Calculated properties

Task: estimate the hybrid DFT (HSE06) result for Ba3TmRu2O9 [P63/mmc] (remark: 4f levels left out).
Answer: computed direct band gap 1.67 eV

Task: estimate the hybrid DFT (HSE06) result for InAlSeS2 [Cmc21].
Answer: computed direct band gap 2.68 eV and computed band-gap energy (incl. SOC) 2.54 eV

Task: estimate the hybrid DFT (HSE06) result for ScPaI6 [C2/m].
Answer: computed direct band gap 1.09 eV

Q: What does hybrid DFT (HSE06) give for LuTiO3 perovskite?
A: The computed direct band gap is 2.35 eV.

Task: estimate the hybrid DFT (HSE06) result for C16H4N4Cl4 [P-1].
Answer: computed direct band gap 2.28 eV and computed band-gap energy (incl. SOC) 2.25 eV

Task: estimate the DFT (r2SCAN) result for Na2Pd3O7 [P-1, triclinic].
Answer: computed direct band gap 1.36 eV

Task: estimate the hybrid DFT (HSE06) result for AlPTe4 [P-42c].
Answer: computed direct band gap 1.04 eV, computed band-gap energy (incl. SOC) 0.99 eV and computed minimum vertical band gap in the presence of SOC 0.99 eV

Q: What does hybrid DFT (HSE06) give for Cs2S3 [Cmc21, orthorhombic]?
A: The computed direct band gap is 2.48 eV and the computed band-gap energy (incl. SOC) is 2.41 eV.

Task: estimate the hybrid DFT (HSE06) result for LiSmEuS3 [C2/m, monoclinic] (remark: 4f levels left out).
Answer: computed direct band gap 0.79 eV

Task: estimate the hybrid DFT (HSE06) result for BiMg2VO6 [Pnma, orthorhombic].
Answer: computed direct band gap 4.61 eV, computed band-gap energy (incl. SOC) 4.31 eV and computed minimum vertical band gap in the presence of SOC 4.31 eV

Q: What does hybrid DFT (HSE06) give for TlCeSn2Br8 [P2/m, monoclinic]?
A: The computed direct band gap is 3.29 eV.

Q: What does hybrid DFT (HSE06) give for ordered BaTe0.2S0.8 [C2/m, monoclinic]?
A: The computed direct band gap is 2.65 eV, the computed band-gap energy (incl. SOC) is 2.37 eV and the computed minimum vertical band gap in the presence of SOC is 2.54 eV.

Q: What does hybrid DFT (HSE06) give for C14H10O4Sn [P-1, triclinic]?
A: The computed direct band gap is 3.03 eV, the computed band-gap energy (incl. SOC) is 3.01 eV and the computed minimum vertical band gap in the presence of SOC is 3.02 eV.

Q: What does hybrid DFT (HSE06) give for tetragonal CoSe?
A: The computed direct band gap is 0.22 eV.

Q: What does hybrid DFT (HSE06) give for GdLuCu2O2S2 [P4mm, tetragonal]?
A: The computed direct band gap is 2.56 eV.

Q: What does hybrid DFT (HSE06) give for RbBrF6 [R-3, rhombohedral]?
A: The computed direct band gap is 5.26 eV, the computed band-gap energy (incl. SOC) is 5.01 eV and the computed minimum vertical band gap in the presence of SOC is 5.04 eV.

Q: What does hybrid DFT (HSE06) give for Tl2PrNdS4 [P2/m] (remark: 4f levels left out)?
A: The computed direct band gap is 2.24 eV, the computed band-gap energy (incl. SOC) is 2.12 eV and the computed minimum vertical band gap in the presence of SOC is 2.23 eV.

Q: What does hybrid DFT (HSE06) give for CaSbF5 [Cc]?
A: The computed direct band gap is 6.06 eV, the computed band-gap energy (incl. SOC) is 6.00 eV and the computed minimum vertical band gap in the presence of SOC is 6.02 eV.

Task: estimate the hybrid DFT (HSE06) result for Na2Hg(HF2)F4 [Pnnm, orthorhombic].
Answer: computed direct band gap 3.31 eV and computed band-gap energy (incl. SOC) 2.24 eV

Task: estimate the hybrid DFT (HSE06) result for tetragonal FeCr2O4.
Answer: computed direct band gap 2.72 eV
When FeCr2O4 (Fddd) is measured, the band gap is 2.5 eV (single crystal, 10 K, optical conductivity onset from reflectivity).

Task: estimate the r²SCAN+U result for CaUNbO6 [P-31c, trigonal].
Answer: computed direct band gap 2.13 eV and computed band-gap energy (incl. SOC) 1.97 eV

Task: estimate the hybrid DFT (HSE06) result for Ca2Ti2SnO8 [C2/m, monoclinic].
Answer: computed direct band gap 4.83 eV, computed band-gap energy (incl. SOC) 4.68 eV and computed minimum vertical band gap in the presence of SOC 4.82 eV

Task: estimate the hybrid DFT (HSE06) result for Ra(OH)Br·2H2O [P4/nmm, tetragonal].
Answer: computed direct band gap 6.18 eV, computed band-gap energy (incl. SOC) 5.95 eV and computed minimum vertical band gap in the presence of SOC 5.95 eV

Q: What does hybrid DFT (HSE06) give for C16H14N2O3 [P-1]?
A: The computed direct band gap is 3.64 eV and the computed band-gap energy (incl. SOC) is 3.64 eV.

Task: estimate the hybrid DFT (HSE06) result for BaMgGeS4 [Fdd2, orthorhombic].
Answer: computed direct band gap 3.88 eV and computed band-gap energy (incl. SOC) 3.84 eV

Q: What does hybrid DFT (HSE06) give for ordered Mg0.75Cd0.25O [Pmn21, orthorhombic]?
A: The computed direct band gap is 3.84 eV and the computed band-gap energy (incl. SOC) is 3.72 eV.

Q: What does hybrid DFT (HSE06) give for SrNdCuS3 [Pnma] (remark: 4f levels left out)?
A: The computed direct band gap is 2.11 eV.
In experiments on it, the band gap is 1.94 eV (powder, diffuse reflectance).

Task: estimate the GW (G0W0@r²SCAN) result for CaZnOS [P63mc, hexagonal].
Answer: computed direct band gap 4.56 eV, quasiparticle renormalization factor Z at the VBM 0.79, QP weight at the CBM 0.82, computed band-gap energy (incl. SOC) 4.54 eV and computed minimum vertical band gap in the presence of SOC 4.54 eV
As measured, it has a band gap of 3.7 eV (hexagonal).

Q: What does hybrid DFT (HSE06) give for Cd3Te2Se [Cc, monoclinic]?
A: The computed direct band gap is 1.47 eV, the computed band-gap energy (incl. SOC) is 1.23 eV and the computed minimum vertical band gap in the presence of SOC is 1.23 eV.

Task: estimate the DFT (r2SCAN) result for Pb2Tb2O7 [Fd-3m] (remark: 4f levels left out).
Answer: computed direct band gap 1.49 eV, computed band-gap energy (incl. SOC) 1.45 eV and computed minimum vertical band gap in the presence of SOC 1.45 eV

Q: What does hybrid DFT (HSE06) give for Pb2CuO2IBr [Cm, monoclinic]?
A: The computed direct band gap is 1.84 eV.

Task: estimate the r²SCAN+rVV10 result for C7H12Li2O11S [P-1].
Answer: computed direct band gap 2.95 eV